Computed values

Formula, Symmetry, System, Method, Remark, Result, experiment
ordered HfSe0.5Te1.5, "P3m1, trigonal", "neutral Hf monovacancy (next to 6 Te), 24-atom cell, from the pure elements", LDA, doubtful: it includes the strain energy of another functional's geometry, defect formation energy 3.5 eV, -
ordered BiSbSe1.5Te1.5, "C2/m, monoclinic", "2D sheet, 2 layers", PBE+D3(BJ), -, cleavage energy 0.4 J/m2, -
Pt-Pd compound Pt3Pd2, "C2/m, monoclinic", -, PBEsol, doubtful, density of states within about 0.4 eV of the Fermi level 1.525 states/eV per atom, -
Ti-Mn-Sn compound TiMn2Sn, "Ama2, orthorhombic", "(100) surface plane, 4.4 Å film", PBEsol, doubtful, mean distance to the nearest neighbour 2.501 Å; distance between the film's outermost nuclei 3.021 Å; shortest distance between two atoms 2.428 Å, -
Pd6Ge2Si, "P-62m, hexagonal", "(10-10) surface plane, 17.4 Å film", LDA, -, density of states within about 0.2 eV of the Fermi level 0.272 states/eV per atom, -
MgCdTe2, P3m1, "(11-20) surface, 4.6 Å film", PBEsol, -, electron affinity 3.2 eV, -
Pt-Al compound Pt2Al3, "P-3m1, trigonal", -, PW91, -, density of states within about 0.2 eV of the Fermi level 0.173 states/eV per atom, -
sudburyite (PdSb), P63/mmc, -, LDA, -, volume 20 Å³/atom, volume 20.10 Å³/atom (diffraction)